formula, space group, system, method, remark, electron work function [eV], lab value
LaNiZn intermetallic, "P-62m, no. 189", "(10-10) face, 12.3 Å film", PBEsol, -, 2.77, -
Rh, -, "(111) face, 10.9 Å film", PBE, -, 5.16, "work function 5.46 eV (single crystal, (111) face, recommended value from a review of measurements)"
NiAg3, P4/mmm, "(110) surface, 8.0 Å film", PBEsol, -, 4.55, -
ordered Sb2S1.5Te1.5, -, "neutral sulfur-on-antimony antisite defect (SSb) (next to 2 S and 4 Te) in a sheet, 20-atom cell", RPBE, doubtful, 5.81, -
W3Mo4 intermetallic, "C2/m, no. 12", "(110) face, 8.6 Å film", optB88-vdW, -, 4.60, -
ordered Ga0.8Al0.2P, "I-4, no. 82", "(100) face, 4.4 Å film", PBE, -, 4.32, -
CoAgAs4 (cobalt silver arsenide), "P2_1/c, no. 14", "(010) face, 9.0 Å film", PBE, -, 4.57, -
TiIrO4 (titanium iridium oxide), "Cmmm, no. 65", "(100) face, 9.5 Å film", LDA, -, 6.16, -
hcp Cu, -, "(10-10) face, 10.9 Å film", LDA, -, 5.03, "Cu (fcc, Fm-3m): work function 4.6 eV"
IrPtSi2 (iridium platinum silicide), "P2_1/m, no. 11", "(010) face, 8.9 Å film", PBEsol, -, 4.94, -
güggenite (MgCu2O3), -, "(100) face, 4.1 Å film", PW91, -, 4.96, -
In2AlP2Sb, "I4mm, no. 107", "(100) face, 5.6 Å film", PBE, -, 4.25, -